Simulation summary

LaNi₂GaP (P4/nmm) by r2SCAN meta-GGA → volume 16.1 Å³/atom
EuInF₆ (Fm3̄m) by r2SCAN meta-GGA → volume 19.9 Å³/atom
NiInSn₃ (C2/m) by r2SCAN meta-GGA → volume 22.8 Å³/atom
LaV6Sn6 (P6/mmm) by r2SCAN meta-GGA → volume 20.0 Å³/atom
SrZn2As2 (I4/mmm) by r2SCAN meta-GGA → volume 21.7 Å³/atom
ScMnGe₂ (Immm) by r2SCAN meta-GGA → volume 16.9 Å³/atom
Cs₂Tl₂TeSe₂ (C2/m) by r2SCAN+rVV10 → volume 41.1 Å³/atom
CsPO2S (P-1) by r2SCAN+rVV10 → volume 22.6 Å³/atom [measured: CsPO2S (P21/c): volume 23.69 Å³/atom (diffraction)]
CsK₄Pu₃O₁₂ (C2/m) by r2SCAN+U → volume 17.1 Å³/atom
Ti₄SnN₂Se (P6̄m2) by r2SCAN meta-GGA → volume 13.8 Å³/atom
BaPt₃AuGa (P6̄m2) by r2SCAN meta-GGA → volume 19.9 Å³/atom
Pt₁₅Zn₄Sb (P4/mmm) by r2SCAN meta-GGA → volume 15.1 Å³/atom
Mn₃OF₅ (P1̄) by r2SCAN+U → volume 12.2 Å³/atom
Rb2TlCeSe4 (P2/m) by r2SCAN+rVV10 → volume 31.6 Å³/atom
HgReF₆ (P1̄) by r2SCAN+rVV10 → volume 15.3 Å³/atom
Ra2OBrF (P3m1) by r2SCAN+rVV10 → volume 28.4 Å³/atom